Calculations on RbLaHf2O6 in P4/mmm with MACE-MPA-0 (machine-learned potential) yield a volume per atom of 14.2 Å³ per atom.
Calculations on Hf4AlN3 in P6_3/mmc with PBE yield a volume per atom of 13.7 Å³ per atom.
With PBEsol, we obtain for L11 NiCu in R-3m a volume per atom of 10.8 Å³ per atom.
With CHGNet 0.3.0 (machine-learned potential), we obtain for ordered W0.5Mo0.5 in R-3m (remark: doubtful: it relaxed to a cell whose proportions differ from the given one's by over 8%) a volume per atom of 16.4 Å³ per atom.
With LDA, we obtain for ZrPdS4 in P2/m (biaxially strained by +2.4% in the (100) plane) a volume per atom of 19.2 Å³ per atom.
Calculations on GeSi5C5Sn in P3m1 (biaxially strained by +0.5% in the (0001) plane) with PBE yield a volume per atom of 12.9 Å³ per atom.
With LDA, we obtain for orthorhombic GeS in Pnma (+3.6% biaxial strain in the (100) plane) a volume per atom of 19.9 Å³ per atom. When unstrained GeS (Pnma) is measured, the volume is 20.48 Å³/atom (diffraction).
With PBE+D3(BJ), we obtain for gamma-indium monoselenide a volume per atom of 29.3 Å³ per atom.
With r2SCAN, we obtain for silicon disulfide (SiS2) in P4_2/mnm a volume per atom of 17.7 Å³ per atom. In experiments on SiS2 (I-42d), the volume is 21.34 Å³/atom (diffraction).
With PET-MAD-S 1.6 (machine-learned potential), we obtain for ordered Hg0.4Cd0.6S0.8Se0.2 in R3m a volume per atom of 26.3 Å³ per atom.
Calculations on Cs2BaZrS4 in P-3m1 with PBE yield a volume per atom of 31.5 Å³ per atom.
With PET-MAD-S 1.6 (machine-learned potential), we obtain for orthorhombic zinc germanium nitride in Pna2_1 (biaxially strained by +0.5% in the (001) plane) a volume per atom of 11.4 Å³ per atom. Measurements on unstrained ZnGeN2 (Pna21) find a volume of 11.40 Å³/atom (diffraction).
Calculations on NaTiAs in P4/nmm with PBEsol yield a volume per atom of 20.6 Å³ per atom.
Calculations on double perovskite Ba2CaIrO6 (uniaxial [001] strain of +2.4%) with PBE (remark: not the ground state) yield a volume per atom of 15.3 Å³ per atom. Measurements on unstrained Ba2CaIrO6 (Fm-3m) find a volume of 14.63 Å³/atom (298 K, diffraction).
Calculations on ordered Hf0.25Zr0.25Ti0.5Si in Pm (biaxially strained by +0.5% in the (001) plane) with PBE yield a volume per atom of 16.4 Å³ per atom.
With PBE, we obtain for PrFeGe4 in Pmma a volume per atom of 18.8 Å³ per atom.
Calculations on SeI2 in P42/mnm with PET-OMat-S+D3(BJ) (machine-learned potential) yield a volume per atom of 40.9 Å³ per atom.
Calculations on PtS2 in P-3m1 with r2SCAN+rVV10 (remark: doubtful: it relaxed to a cell whose proportions differ from the given one's by over 8%) yield a volume per atom of 18.7 Å³ per atom. As measured, it has a volume of 18.26 Å³/atom (diffraction).
With MACE-MPA-0 (machine-learned potential), we obtain for LiAgTa2O6 in R3 a volume per atom of 11.9 Å³ per atom.
With PBE+D3(BJ), we obtain for ZrSnS2Se2 in P-3m1 a volume per atom of 23.3 Å³ per atom.
Calculations on SnGeSi2O8 in P3m1 with PBEsol yield a volume per atom of 20.6 Å³ per atom.
With PBE, we obtain for InCuO in Aem2 (uniaxial [100] strain of -1%) a volume per atom of 17.8 Å³ per atom.
Calculations on AuPd4 in R-3m with PET-OMAD-S (machine-learned potential) yield a volume per atom of 15.0 Å³ per atom.
Calculations on CdZnTe2 in P3m1 (-0.75% biaxial strain in the (0001) plane) with CHGNet 0.3.0 (machine-learned potential) yield a volume per atom of 32.5 Å³ per atom.
With rigid-ion Morse (force field), we obtain for BaSrZr2O6 in P4/mmm (at 4 GPa) a volume per atom of 14.3 Å³ per atom.
With SCAN, we obtain for TaSe4 in P4/mcc a volume per atom of 22.6 Å³ per atom.
Calculations on MgSnO2 in P4mm with MACE-MPA-0+D3(BJ) (machine-learned potential) yield a volume per atom of 17.1 Å³ per atom.
With PBE, we obtain for CoNi2GeAl2 in P4mm (uniaxial [110] strain of +1.2%) a volume per atom of 12.3 Å³ per atom.
With PBEsol, we obtain for Nb6CP5 in P2/m (at 9 GPa) a volume per atom of 14.5 Å³ per atom.
Calculations on GeBi2Ga2Te7 in P-3m1 with rVV10 yield a volume per atom of 31.7 Å³ per atom.
Calculations on antifluorite sodium sulfide (biaxially strained by -0.8% in the (001) plane) with r2SCAN yield a volume per atom of 22.5 Å³ per atom. In the lab, unstrained Na2S (Fm-3m) shows a volume of 23.39 Å³/atom (diffraction).
Calculations on half-Heusler yttrium platinum bismuthide with r2SCAN yield a volume per atom of 25.1 Å³ per atom.